First-principles data

At the r2SCANh level, an Ag atom occupying a Cu lattice site (Ag(Cu)) in chalcopyrite CuBS2 (1 out of 10) shows a computed largest spacing between adjacent energy levels near the Fermi level of 2.630 eV and a computed E_LUMO − E_HOMO of 2.630 eV. Experiment gives undoped CuBS2 (I-42d) a band gap of 3.61 eV (powder, UV-Vis diffuse reflectance).
At the r2SCAN+rVV10 level, the (10-10) surface of PdNiGe (space group P-62m) (21.5 Å film) shows a density of states N(E) averaged over approximately E_F ± 0.2 eV of 0.317 states/eV per atom.
At the rVV10 level, an I atom occupying a Te lattice site (I(Te)) (site 3 of 4) in Mo3VS4Te4 (space group Pm, monoclinic) (1 out of 8) shows an energy of substitution of 0.41 eV.
At the r2SCAN+D3(BJ)-ATM level, TaSi2 (space group P3212, trigonal) shows a density of states N(E) averaged over approximately E_F ± 0.4 eV of 0.283 states/eV per atom.
According to PET-OMAD-S (machine-learned potential), TiRhAs (space group P-62m, hexagonal) has a frequency of the lowest Γ-point optical mode (negative values denote imaginary frequencies) of 87.75 cm-1.
According to AM05, Co2AuCu3Sn6 (space group P312, trigonal) (remark: doubtful: it includes the strain energy of another functional's geometry) has a formation enthalpy of 0.03 eV/atom.
At the HSE06+D3(BJ) level, an Y atom occupying a Ti lattice site (Y(Ti)) in 1T-TiSe2 (1 out of 9) shows a density of states N(E) averaged over approximately E_F ± 0.4 eV of 0.144 states/eV per atom.
At the r2SCAN level, FrNa2AsS4(100) surface (space group I-42m, tetragonal) (film 14.4 angstroms in thickness) shows an ionization energy of 5.77 eV.
According to PBEsol, the (100) surface of V2Mo5 (space group C2/m) (9.6 Å film) has a density of states N(E) averaged over approximately E_F ± 0.2 eV of 0.907 states/eV per atom.
At the WC level, Ca3SeC3 (space group P-6m2, hexagonal) shows a m_h* (harmonic average over directions) of 0.634 mₑ.
At the vdW-DF2 level, a Cl atom occupying a F lattice site (Cl(F)) in AgCrTeF2 (space group P2/m, monoclinic) (1 out of 12) shows a density of states N(E) averaged over approximately E_F ± 0.4 eV of 0.242 states/eV per atom, a spin polarisation near the Fermi level of 48.35 %, a total magnetization of the cell of 20.09 μB and a highest spin moment of any atom of 3.179 μB.
According to HISS, Mn4Fe2PtNi3 (space group P4mm) (remark: doubtful: the run may have ended in a false, metastable or unconverged electronic or spin state) has a density of states N(E) averaged over approximately E_F ± 0.2 eV of 0.172 states/eV per atom and a spin polarisation near the Fermi level of 34.45 %.